- Sr2AlNbO6 [P4/mmm], +2% uniaxial strain along [001]: HSE12 calculated lowest direct band-gap energy E_dir 3.019 eV
- AlGa₅P₂Sb₄ [C2, monoclinic], -0.8% biaxial strain in the (001) plane: mBJ calculated lowest direct band-gap energy E_dir 1.314 eV
- NaO₄Cl [P4₂/nmc, tetragonal]: PBE0@PBE calculated lowest direct band-gap energy E_dir 7.880 eV
- Hf₃GeO₈ [I4̄2m, tetragonal], on the lattice of Hf3SiO8: MS-PBEl calculated lowest direct band-gap energy E_dir 5.221 eV
- ordered Ti₀.₈Zr₀.₂Se₂ [P3̄m1, trigonal]: HSE06+D3(BJ) (remark: doubtful) calculated lowest direct band-gap energy E_dir 0.741 eV
- C₈H₄As₂ [P2₁/c, monoclinic]: DSH calculated lowest direct band-gap energy E_dir 3.091 eV
- ilmenite-type TiCdO₃, at 2 GPa: mBJ calculated lowest direct band-gap energy E_dir 4.262 eV [lab value: TiCdO3 (R-3): band gap = 4.0 eV (film, 151.04 nm, UV-Vis transmission)]
- YGaBr6 [Fm-3m]: r²SCAN calculated lowest direct band-gap energy E_dir 1.364 eV
- SnCu₂Se₂Te [Imm2, orthorhombic], on the lattice of Cu2SnS2Te: HSE calculated lowest direct band-gap energy E_dir 0.761 eV
- WAlO₄ (tungsten aluminum oxide) [C2/m, monoclinic], +1% biaxial strain in the (100) plane: DD-r2SCANH calculated lowest direct band-gap energy E_dir 2.748 eV
- ordered Mg₀.₂Hg₀.₂Zn₀.₆Se [Imm2, orthorhombic]: HSE calculated lowest direct band-gap energy E_dir 1.752 eV
- Ru2SiGe [P21], on the lattice of Fe2SiGe: HSE calculated lowest direct band-gap energy E_dir 0.757 eV [lab value: unstrained RuSi0.5Ge0.5 (alloy, P213): band gap = 0.2 eV (electrical transport)]
- Zn3Hg5S8 [Pm], on the lattice of Zn3Cd5S8: revPBE0 calculated lowest direct band-gap energy E_dir 1.964 eV
- epsilon-MoO₃: GGA-PBEsol calculated lowest direct band-gap energy E_dir 2.705 eV [lab value: MoO3 (orthorhombic alpha-MoO3, Pnma): smallest direct gap = 3.2 eV (nanostructure, diffuse reflectance spectroscopy)]
- Ba₃HfMn₂O₉ (barium hafnium manganese oxide) [P3̄m1, trigonal], +3% shear strain between [0001] and [11-20]: HSE calculated lowest direct band-gap energy E_dir 2.654 eV, maximum local spin moment 2.936 μ_B
- ordered PbMg₂S₀.₅Se₂.₅ [P3m1, trigonal]: HSE calculated lowest direct band-gap energy E_dir 1.984 eV, hole effective mass (harmonic mean over directions) 1.311 m₀
- C2H8FN4O4P [Cc], -0.5% uniaxial strain along [001]: HSE06+D3 calculated lowest direct band-gap energy E_dir 6.698 eV, elastic strain energy 0.007 meV atom⁻¹, uniaxial stress (tension positive) -0.044 GPa
- ordered Mg₀.₂₅Cd₀.₅Hg₀.₂₅S [I4̄2m, tetragonal]: PBE0-1/3 calculated lowest direct band-gap energy E_dir 3.395 eV, 50th-percentile optical transition energy 8.234 eV
- Li2PtH6 [Fm-3m], -2% uniaxial strain along [110]: r²SCAN calculated lowest direct band-gap energy E_dir 4.760 eV
- C16H10HgN4S4 [C2], at 1 GPa: HSE06+D3 calculated lowest direct band-gap energy E_dir 3.435 eV
- MgGaF5 [C2/c]: HSE calculated lowest direct band-gap energy E_dir 7.775 eV, hole effective mass (harmonic mean over directions) 3.631 m₀
- ordered ZrPtSn₀.₂₅Ge₀.₂₅Si₀.₅ [Pm, monoclinic], +2.4% uniaxial strain along [001], other dimensions held: HSE calculated lowest direct band-gap energy E_dir 1.441 eV, hole effective mass (harmonic mean over directions) 0.399 m₀, elastic strain energy 9.026 meV atom⁻¹, uniaxial stress (tension positive) 5.996 GPa
- Cu₂LiNa₂FrP₂ [C2/m, monoclinic], at 3 GPa: HSE calculated lowest direct band-gap energy E_dir 1.058 eV, 50th-percentile optical transition energy 3.893 eV
- ordered Mg₁.₅Zn₀.₅SnO₃ [P4mm, tetragonal], at 1.5 GPa: HSE06+D3 calculated lowest direct band-gap energy E_dir 2.744 eV